Calculated properties

PET-MAD-S 1.6 (machine-learned potential) gives Pb2 Se5 Sn8 Te5 (Cm) a compression modulus of 32 GPa.

In the lab, ScN (Fm-3m) shows a bulk modulus of 221 GPa (powder, synchrotron XRD in a diamond anvil cell to 53.9 GPa). r2SCAN predicts that zinc-blende ScN (F$\bar{4}$3m) has a compression modulus of 148 GPa.

GFN1-xTB (tight binding) predicts that Ge1 Si1 (P$\bar{6}$m2) has a compression modulus of 76 GPa.

In experiments on unstrained Se2 W1 (P63/mmc), the bulk modulus is 72 GPa. r2SCAN+rVV10 predicts that Se2 W1 (P6$_3$/mmc) (with the lattice vectors of WS$_2$) has a compression modulus of 112 GPa.

Stillinger-Weber (force field) predicts that Cd1 Hg1 S1 Se1 (P3m1) has a compression modulus of 59 GPa.

PET-OMAD-S (machine-learned potential) gives C6 Si5 Ta1 (R3) a compression modulus of 202 GPa.

As measured, AgMg (Pm-3m) has a bulk modulus of 67.6 GPa (beta', single crystal, 150 K, from single-crystal elastic constants). MACE-MPA-0 (machine-learned potential) predicts that CsCl-type AgMg has a compression modulus of 58 GPa.

GFN1-xTB (tight binding) predicts that Co2PtNiSi4 (Pm) (remark: doubtful: it relaxed to a cell whose proportions differ from the given one's by over 8%) has a compression modulus of 139 GPa.

SevenNet-0 (machine-learned potential) predicts that In1 N4 Sc2 Y1 (P4/mmm) has a compression modulus of 180 GPa.

MACE-MPA-0 (machine-learned potential) predicts that Ba2 Ca1 Hf3 O9 (P4/mmm) has a compression modulus of 163 GPa.

SevenNet-0 (machine-learned potential) predicts that double perovskite Ba₂CoO₆Re has a compression modulus of 101 GPa.

CHGNet 0.3.0 (machine-learned potential) gives L10 NiFe a compression modulus of 106 GPa.

As measured, TiAl (γ, P4/mmm) has a bulk modulus of 111 GPa. PBE gives γ-TiAl a compression modulus of 114 GPa.

PET-OMat-S+D3(BJ) (machine-learned potential) predicts that Al2 As1 P1 (P3m1) has a compression modulus of 80 GPa.

PET-OMat-S (machine-learned potential) predicts that Ge2 Pb1 Sn3 (P3m1) has a compression modulus of 36 GPa.

PET-OMat-S (machine-learned potential) gives Ba1 Cl1 P1 Zr1 (R3m) a compression modulus of 43 GPa.